Simulation summary

[HISS] ZrGe2 (space group P21/m): volume = 17.9 Å³/atom; vs expt.: ZrGe2 (Cmcm): volume 17.78 Å³/atom (diffraction)
[GGA-PBEsol] AuNiPdTi, (100)-oriented slab, thickness of about 8 Å, with substitution of the outermost Au by Cu: net moment = 0.09 μB/atom
[DFT-LDA] Al₄Rh₂Ru₄TiTa (space group I4mm) (remark: doubtful: it includes the strain energy of another functional's geometry): energy of formation = -0.77 eV/atom
[PBEsol+DMFT] CaPdSeO6 (space group P312): calculated band gap = 2.79 eV
[DFT-LDA] Mn₂YGe₂ (space group I4/mmm): density of states within about 0.4 eV of the Fermi level = 0.886 states/eV per atom, spin polarisation near the Fermi level = -17.41 %, largest spin moment on one atom = 3.322 μB; vs expt.: ordered moment 2.95 μB (for Mn)
[r²SCAN] (10-10)-oriented In₃NiRh₂ surface (space group P-3m1), 11.6 Å thick: work function = 4.32 eV
[HISS+SOC] In2SeS (space group Pmn21), (100) surface, 10.1 Å film: ionization energy = 6.28 eV
[AM05] Mg₈O₂AsS₅ (space group Cm), long dopant–dopant distance: calculated widest gap near the Fermi level = 1.576 eV, calculated gap between filled and empty levels = 0.123 eV
[GGA-PBEsol] InGaSSe (space group Pmn21): lowest optical phonon at the zone centre (negative if imaginary) = 44.79 cm⁻¹
[AM05] Sn₅In, (010)-oriented slab, ~14 Å slab cut parallel to {110} of the tetragonal parent structure, with Pb occupying the outermost Sn sites: density of states within about 0.2 eV of the Fermi level = 0.482 states/eV per atom
[GGA-PBEsol] AuPd₂Fe (space group P4/mmm), Mn replacing Fe, 1 of 8 replaced: lattice constant a = 2.773 Å, lattice constant c = 7.577 Å, mean distance from the doped site to its 12 nearest neighbours = 2.683 Å, change in volume per atom = 0.361 %
[HSE] (110)-oriented AlCuCoIr surface (space group F-43m), 6.2 Å thick: work function = 4.78 eV
[r²SCAN] Pb3Zr2TiO9 (space group P3m1), neutral Li interstitial, 30-atom cell, from the pure elements: defect formation energy = 0.09 eV
[optB88-vdW] In₆N₂P₃Sb (space group Pm), neutral N vacancy (site 1 of 2), calculated in a cell of 24 atoms: density of states within about 0.4 eV of the Fermi level = 0.184 states/eV per atom
[GGA-PBEsol] Na2O (space group P42/mnm): volume = 16.5 Å³/atom; vs expt.: Na2O (Fm-3m): volume 14.25 Å³/atom (diffraction)
[r2SCAN+rVV10] Al₂GaBN₄ (space group I-4), Ge replacing Ga, 1 of 5 replaced (remark: doubtful: the moment doesn't fit the electron count, so bands are partly filled on this k-mesh): calculated widest gap near the Fermi level = 3.510 eV, calculated gap between filled and empty levels = 0.000 eV